DFT results

[DFT-r2SCAN] 4H-AlN (space group P63mc), temperature: 300: lattice thermal conductivity along the most conductive direction at 300 K (BTE, r2SCAN) = 256.85 W m⁻¹ K⁻¹, isotopically pure average lattice thermal conductivity at 300 K (r2SCAN, BTE) = 240.68 W m⁻¹ K⁻¹, fractional four-phonon contribution to the inverse lifetime of heat-carrying phonons at 300 K from Boltzmann transport theory at the r2SCAN level = 2.0 %, thermal-conductivity-weighted median phonon mean free path at 300 K from r2SCAN BTE calculations = 183.2 nm, r2SCAN phonon thermal conductivity in the a direction at 300 K from Boltzmann transport theory = 256.85 W m⁻¹ K⁻¹, b-axis lattice thermal conductivity at 300 K from the Boltzmann transport equation with r2SCAN = 256.85 W m⁻¹ K⁻¹ [measured: AlN (phase not stated): thermal conductivity 180 W/(m K) (ceramic, sintered with 8% Y2O3, yttrium aluminate second phase)]
[r2SCAN+rVV10] trigonal TiSeS (space group #164), temperature: 300: lattice thermal conductivity along the most conductive direction at 300 K (BTE, r2SCAN) = 7.90 W m⁻¹ K⁻¹, isotopically pure average lattice thermal conductivity at 300 K (r2SCAN, BTE) = 5.96 W m⁻¹ K⁻¹, fractional four-phonon contribution to the inverse lifetime of heat-carrying phonons at 300 K from Boltzmann transport theory at the r2SCAN level = 6.0 %, thermal-conductivity-weighted median phonon mean free path at 300 K from r2SCAN BTE calculations = 45.2 nm, r2SCAN phonon thermal conductivity in the a direction at 300 K from Boltzmann transport theory = 7.90 W m⁻¹ K⁻¹, b-axis lattice thermal conductivity at 300 K from the Boltzmann transport equation with r2SCAN = 7.90 W m⁻¹ K⁻¹ [measured: TiSeS (alloy, P-3m1): thermal conductivity 0.96 W/(m K) (300 K, less the electrons' part)]
[DFT-r2SCAN] tetragonal Be₂PdSe₂S (space group #115), temperature: 300: lattice thermal conductivity along the most conductive direction at 300 K (BTE, r2SCAN) = 26.83 W m⁻¹ K⁻¹, isotopically pure average lattice thermal conductivity at 300 K (r2SCAN, BTE) = 22.19 W m⁻¹ K⁻¹, fractional four-phonon contribution to the inverse lifetime of heat-carrying phonons at 300 K from Boltzmann transport theory at the r2SCAN level = 6.6 %, thermal-conductivity-weighted median phonon mean free path at 300 K from r2SCAN BTE calculations = 72.5 nm, r2SCAN phonon thermal conductivity in the a direction at 300 K from Boltzmann transport theory = 26.83 W m⁻¹ K⁻¹, b-axis lattice thermal conductivity at 300 K from the Boltzmann transport equation with r2SCAN = 26.83 W m⁻¹ K⁻¹
[DFT-r2SCAN] rhombohedral YRhN₂ (space group #166), temperature: 300: lattice thermal conductivity along the most conductive direction at 300 K (BTE, r2SCAN) = 58.92 W m⁻¹ K⁻¹, isotopically pure average lattice thermal conductivity at 300 K (r2SCAN, BTE) = 49.40 W m⁻¹ K⁻¹, fractional four-phonon contribution to the inverse lifetime of heat-carrying phonons at 300 K from Boltzmann transport theory at the r2SCAN level = 7.9 %, thermal-conductivity-weighted median phonon mean free path at 300 K from r2SCAN BTE calculations = 67.5 nm, r2SCAN phonon thermal conductivity in the a direction at 300 K from Boltzmann transport theory = 58.92 W m⁻¹ K⁻¹, b-axis lattice thermal conductivity at 300 K from the Boltzmann transport equation with r2SCAN = 58.92 W m⁻¹ K⁻¹
[r2SCAN+rVV10] CsRb2Ag2GaS4 (space group P21/c), temperature: 300: lattice thermal conductivity along the most conductive direction at 300 K (BTE, r2SCAN) = 0.32 W m⁻¹ K⁻¹, isotopically pure average lattice thermal conductivity at 300 K (r2SCAN, BTE) = 0.28 W m⁻¹ K⁻¹, fractional four-phonon contribution to the inverse lifetime of heat-carrying phonons at 300 K from Boltzmann transport theory at the r2SCAN level = 24.9 %, thermal-conductivity-weighted median phonon mean free path at 300 K from r2SCAN BTE calculations = 1.2 nm, r2SCAN phonon thermal conductivity in the a direction at 300 K from Boltzmann transport theory = 0.30 W m⁻¹ K⁻¹, b-axis lattice thermal conductivity at 300 K from the Boltzmann transport equation with r2SCAN = 0.32 W m⁻¹ K⁻¹
[DFT-r2SCAN] orthorhombic germanium ditelluride (space group #43): lattice thermal conductivity along the most conductive direction at 300 K (BTE, r2SCAN) = 0.27 W m⁻¹ K⁻¹
[r2SCAN+rVV10] monoclinic SrGd₂ThAs₄ (space group #13), temperature: 300 (remark: without scattering by electrons or spins): lattice thermal conductivity along the most conductive direction at 300 K (BTE, r2SCAN) = 6.58 W m⁻¹ K⁻¹, isotopically pure average lattice thermal conductivity at 300 K (r2SCAN, BTE) = 6.37 W m⁻¹ K⁻¹, r2SCAN phonon thermal conductivity in the a direction at 300 K from Boltzmann transport theory = 5.81 W m⁻¹ K⁻¹, b-axis lattice thermal conductivity at 300 K from the Boltzmann transport equation with r2SCAN = 6.56 W m⁻¹ K⁻¹, c-axis phonon thermal conductivity κ_ph at T = 300 K (Boltzmann transport equation, r²SCAN meta-GGA) = 6.46 W m⁻¹ K⁻¹
[DFT-r2SCAN] orthorhombic gallium monoxide (space group #41), temperature: 300: lattice thermal conductivity along the most conductive direction at 300 K (BTE, r2SCAN) = 26.04 W m⁻¹ K⁻¹, isotopically pure average lattice thermal conductivity at 300 K (r2SCAN, BTE) = 24.14 W m⁻¹ K⁻¹, fractional four-phonon contribution to the inverse lifetime of heat-carrying phonons at 300 K from Boltzmann transport theory at the r2SCAN level = 6.3 %, thermal-conductivity-weighted median phonon mean free path at 300 K from r2SCAN BTE calculations = 127.9 nm, r2SCAN phonon thermal conductivity in the a direction at 300 K from Boltzmann transport theory = 24.35 W m⁻¹ K⁻¹, b-axis lattice thermal conductivity at 300 K from the Boltzmann transport equation with r2SCAN = 20.92 W m⁻¹ K⁻¹
[r2SCAN+rVV10] orthorhombic MgGa₂GeN₄ (space group #36), temperature: 300: lattice thermal conductivity along the most conductive direction at 300 K (BTE, r2SCAN) = 99.73 W m⁻¹ K⁻¹, isotopically pure average lattice thermal conductivity at 300 K (r2SCAN, BTE) = 95.90 W m⁻¹ K⁻¹, fractional four-phonon contribution to the inverse lifetime of heat-carrying phonons at 300 K from Boltzmann transport theory at the r2SCAN level = 2.5 %, thermal-conductivity-weighted median phonon mean free path at 300 K from r2SCAN BTE calculations = 474.0 nm, r2SCAN phonon thermal conductivity in the a direction at 300 K from Boltzmann transport theory = 82.88 W m⁻¹ K⁻¹, b-axis lattice thermal conductivity at 300 K from the Boltzmann transport equation with r2SCAN = 83.23 W m⁻¹ K⁻¹
[r2SCAN+rVV10] tetragonal In₂GeTe (space group #122): lattice thermal conductivity along the most conductive direction at 300 K (BTE, r2SCAN) = 5.63 W m⁻¹ K⁻¹
[DFT-r2SCAN] trigonal BeAlAsTe (space group #156), temperature: 300: lattice thermal conductivity along the most conductive direction at 300 K (BTE, r2SCAN) = 55.91 W m⁻¹ K⁻¹, isotopically pure average lattice thermal conductivity at 300 K (r2SCAN, BTE) = 56.86 W m⁻¹ K⁻¹, fractional four-phonon contribution to the inverse lifetime of heat-carrying phonons at 300 K from Boltzmann transport theory at the r2SCAN level = 10.8 %, thermal-conductivity-weighted median phonon mean free path at 300 K from r2SCAN BTE calculations = 178.6 nm, r2SCAN phonon thermal conductivity in the a direction at 300 K from Boltzmann transport theory = 55.91 W m⁻¹ K⁻¹, b-axis lattice thermal conductivity at 300 K from the Boltzmann transport equation with r2SCAN = 55.91 W m⁻¹ K⁻¹
[DFT-r2SCAN] monoclinic yttrium oxyfluoride (space group #15), temperature: 300: lattice thermal conductivity along the most conductive direction at 300 K (BTE, r2SCAN) = 2.34 W m⁻¹ K⁻¹, isotopically pure average lattice thermal conductivity at 300 K (r2SCAN, BTE) = 2.23 W m⁻¹ K⁻¹, fractional four-phonon contribution to the inverse lifetime of heat-carrying phonons at 300 K from Boltzmann transport theory at the r2SCAN level = 9.7 %, thermal-conductivity-weighted median phonon mean free path at 300 K from r2SCAN BTE calculations = 28.7 nm, r2SCAN phonon thermal conductivity in the a direction at 300 K from Boltzmann transport theory = 2.18 W m⁻¹ K⁻¹, b-axis lattice thermal conductivity at 300 K from the Boltzmann transport equation with r2SCAN = 2.19 W m⁻¹ K⁻¹